First-principles data

AgCuF3 (Pnma), (100) slab, t_film = 11.1 Å by HISS (remark: doubtful: the cells may differ in a second way, such as a distortion that only some of them made, so their differences needn't come from the stated change) => calculated bandgap 3.98 eV
Pd2InAl (P4/mmm), (110) surface, 17.3 Å film by MVS => calculated bandgap 0.00 eV
CuSnSbSe3 (P21/m), (010) surface, 10.0 Å film by HSE06 => calculated bandgap 0.93 eV
SrMgSi4 (P6/mmm) by PBEsol => calculated bandgap 0.00 eV
Nb2MnSi2 (P4/mbm), (100) slab, t_film = 9.5 Å by PBEsol+DMFT (remark: not the ground state) => calculated bandgap 0.00 eV
In5P4Sb (Imm2), (010) slab, t_film = 10.6 Å by HSE06 => calculated bandgap 1.09 eV
CrRu3 (Pmmn), (001) slab, t_film = 9.2 Å by r2SCAN+rVV10 => calculated bandgap 0.00 eV
Ga2Te5 (C2/m) by BEEF-vdW => calculated bandgap 0.58 eV; vs lab value: Ga2Te5 (I4/m): smallest direct gap = 1.36 eV (film, optical absorption corrected for scattering)
ZrTa2 (P63/mmc) by MVS => calculated bandgap 0.00 eV
MoCoNi2Si5 (I-4m2) by HISS => calculated bandgap 0.00 eV
PtAg, thin film exposing the (110) face, parent-cubic {100} orientation, with a thickness of about 8 Å by HSE06 => calculated bandgap 0.00 eV
Sr3IrN3 (P63/m) by r2SCAN+D3(BJ) => calculated bandgap 0.00 eV
TiMnSb (P4/nmm), (001) slab, t_film = 12.1 Å by PBEsol => calculated bandgap 0.00 eV
Sc5PdNi4 (P4/mmm), (110) surface, 6.7 Å film by r2SCAN => calculated bandgap 0.00 eV
Li2SrSe2 (P-3m1), (11-20) surface, 12.9 Å film by HSE12s => calculated bandgap 3.61 eV
HfTaB4 (P6/mmm), (11-20) slab, t_film = 6.2 Å by HSE12s+SOC => calculated bandgap 0.00 eV
Mo3Si4Ge2 (C2) by HSE06 => calculated bandgap 0.46 eV
ZrPS (P4/nmm), (100) slab, t_film = 7.1 Å by HSE06 => calculated bandgap 0.45 eV
Sc2RhZn (Fm-3m), (110) slab, t_film = 9.2 Å by PBEsol => calculated bandgap 0.00 eV
Ga3P2As (C2/m) by HSE06 => calculated bandgap 1.18 eV
AgBO2 (I-42d), (110) slab, t_film = 11.5 Å by TASK => calculated bandgap 2.47 eV
Ir3Ni (P4/mmm), (110) slab, t_film = 5.7 Å by r2SCAN+rVV10 => calculated bandgap 0.00 eV
Mg2InPN4 (Pmn2_1) by MS-B86bl => calculated bandgap 2.02 eV
In3AsSb2 (C2/m) by r2SCAN => calculated bandgap 0.00 eV
MnCo5Ga2 (I4/mmm), (100) slab, t_film = 6.0 Å by PBEsol+DMFT => calculated bandgap 0.00 eV
ScHfGe4 (Amm2), (010) surface, 5.7 Å film by HSE06 => calculated bandgap 0.00 eV
Au5Cu (P4/mmm) by HISS => calculated bandgap 0.00 eV
Hf2RuSi2 (P4/mbm), (100) slab, t_film = 18.8 Å by HSE12s => calculated bandgap 0.00 eV
PdPtNi4B2 (Amm2) by HSE06 (remark: doubtful: it relaxed to a cell whose proportions differ from the given one's by over 8%) => calculated bandgap 0.00 eV
In4Bi2SeS (F222) by HISS => calculated bandgap 0.00 eV
Cs6TaNbPo8 (P-43m) by HSE06 => calculated bandgap 1.82 eV
Zr3RhGa5 (P-62m), (10-10) slab, t_film = 22.9 Å by r2SCAN+SOC => calculated bandgap 0.00 eV